* MgAsP [I2$_1$2$_1$2$_1$], 1/1 superlattice: MACE-MPA-0 (machine-learned potential) bulk modulus 46 GPa
* VSe$_2$H, 2D form, parallel bilayer, Se-on-V stacking: MACE-MPA-0+D3(BJ) (machine-learned potential) binding energy of the two layers 0.519 J/m²
* Mg4TiIn [Amm2]: DFT (PBEsol) net moment 0.24 μB per atom
* Ir$_3$SiGe [P2/m], 1/1 superlattice: PET-OMat-S (machine-learned potential) bulk modulus 222 GPa
* Hf$_2$Zr$_2$C$_2$SeS [P3m1], 2/2 superlattice: N12 energy of formation -1.31 eV per atom
* LiLa$_2$AuO$_2$TeS [Pm], 2/2 superlattice: DD-RSH-CAM calculated band gap 2.45 eV
* Z-phase NbCrN: OFR2 density of states within about 0.4 eV of the Fermi level 0.383 states/eV per atom
* Li$_2$GeTe$_3$ [Imm2]: DFT (PBEsol) volume 29.6 Å³ per atom
* Po$_3$Bi$_2$, 2D form, bilayer, parallel stacking, Po above subsurface Po: HSE06+D3 lattice constant a 4.463 Å, mean distance to the nearest neighbour 3.166 Å, height between the outermost atoms 18.17 Å, spacing of the two layers' centres 10.46 Å
* HfPdSi [Pnma]: r2SCAN meta-GGA lattice constant a 6.572 Å, lattice constant b 3.869 Å, lattice constant c 7.563 Å, density 10.81 g/cm³, mean distance to the nearest neighbour 2.562 Å, mean distance from Pd to its 12 nearest neighbours 2.820 Å [observed: a = 6.57, b = 3.874, c = 7.565 Å (diffraction, on the paper's own axes)]
* Cr$_4$Ga [I4/m]: r2SCAN+rVV10 reflectance at 589 nm 61.72 %, refractive index at 589 nm 4.641, extinction coefficient at 589 nm 4.083, refractive index at 193 nm 1.452, extinction coefficient at 193 nm 2.017
* Pd$_2$Pt$_2$CoNi [P2$_1$/m], 2/2 superlattice: DFT (PBEsol) density 14.80 g/cm³, mean distance to the nearest neighbour 2.581 Å, lattice constant a 5.392 Å, lattice constant b 2.695 Å, lattice constant c 22.25 Å, β of the conventional cell 90.00 °
* CrMnAsP [P2$_1$], 2/2 superlattice: DFT (PBEsol) mean distance from As to its 8 nearest neighbours 2.532 Å, mean distance from P to its 8 nearest neighbours 2.416 Å
* molybdenum diarsenide [C2/m]: r2SCAN meta-GGA density of states within about 0.4 eV of the Fermi level 0.362 states/eV per atom
* YLu [P$\bar{3}$m1], 2/2 superlattice: r2SCAN+SOC density of states within about 0.4 eV of the Fermi level 1.536 states/eV per atom
* Ni$_2$Pd$_2$Si [Cmmm], 3/3 superlattice: r2SCAN meta-GGA density of states within about 0.4 eV of the Fermi level 0.734 states/eV per atom
* BaAg$_2$As$_2$ [I4/mmm]: MACE-MPA-0 (machine-learned potential) energy of formation -0.50 eV per atom
* LaAuInGa$_2$ [Imm2]: SCAN+rVV10 (remark: doubtful: it includes the strain energy of another functional's geometry) energy of formation -0.78 eV per atom
* BaSrMgZnSi$_2$ [Pm], 2/2 superlattice: DFT (PBEsol) volume 24.9 Å³ per atom
* ErIrGe$_3$ [I4mm]: r2SCAN meta-GGA energy of formation -0.64 eV per atom
* WCo [Pmma]: MS-PBEl (remark: doubtful: it includes the strain energy of another functional's geometry) energy of formation 0.08 eV per atom
* LaFI$_2$, 2D form, parallel bilayer, I-on-La stacking: LDA (VWN) calculated band gap 2.54 eV
* FeNiZn$_4$Ag$_2$ [P4/mmm]: DFT-LDA density of states within about 0.4 eV of the Fermi level 0.562 states/eV per atom, spin polarisation near the Fermi level -29.32 %, largest spin moment on one atom 1.943 μB
* Co$_3$Pt [Pmmn]: DFT (PBEsol) lattice constant a 4.093 Å, lattice constant b 5.125 Å, lattice constant c 4.444 Å, density 13.25 g/cm³, mean distance to the nearest neighbour 2.490 Å, mean distance from Co to its 12 nearest neighbours 2.542 Å
* PdPbS [Pca2$_1$]: MS2 density of states within about 0.4 eV of the Fermi level 0.254 states/eV per atom
* MgTiIrZn [F$\bar{4}$3m]: DFT (PBEsol) volume 14.9 Å³ per atom
* Zn$_3$Co [I4/mmm]: vdW-DF-cx density of states within about 0.4 eV of the Fermi level 0.647 states/eV per atom
* TiCo$_2$Pt [P4/mmm]: PBEsol+SOC density of states within about 0.4 eV of the Fermi level 1.015 states/eV per atom, largest spin moment on one atom 0.848 μB, largest orbital moment on one atom, in size 0.049 μB
* FrCsPtH2 [P4/nmm], 4 + 4 superlattice: r2SCAN meta-GGA energy of formation -0.37 eV per atom
* YPtPdIn [P6$_3$mc]: DFT (PBEsol) volume 19.7 Å³ per atom
* Si2SnGe [P-4m2], 1 + 1 superlattice: DFT (PBEsol) elastic Debye temperature 372.7 K
* Pd$_2$NiPtSi$_2$ [P$\bar{4}$m2], 1/1 superlattice: DFT (PBEsol) density of states within about 0.4 eV of the Fermi level 0.208 states/eV per atom